Calculated properties

At the PBEsol, at 300 K with vibrations level, Tl₂TmNa (No. 225) shows a vibrationally corrected PBEsol equilibrium volume at 300 K of 25.53 Å³/atom. At the PBEsol, at 300 K with vibrations level, PtPd₂TbSi (No. 99) shows a vibrationally corrected PBEsol equilibrium volume at 300 K of 17.51 Å³/atom. At the PBEsol, at 300 K with vibrations level, Al₄Ba (No. 139) shows a vibrationally corrected PBEsol equilibrium volume at 300 K of 23.29 Å³/atom. At the PBEsol, at 300 K with vibrations level, K3Cu3P2 (R-3m) shows a vibrationally corrected PBEsol equilibrium volume at 300 K of 23.11 Å³/atom. Experiment gives it a volume of 23.53 Å³/atom (diffraction).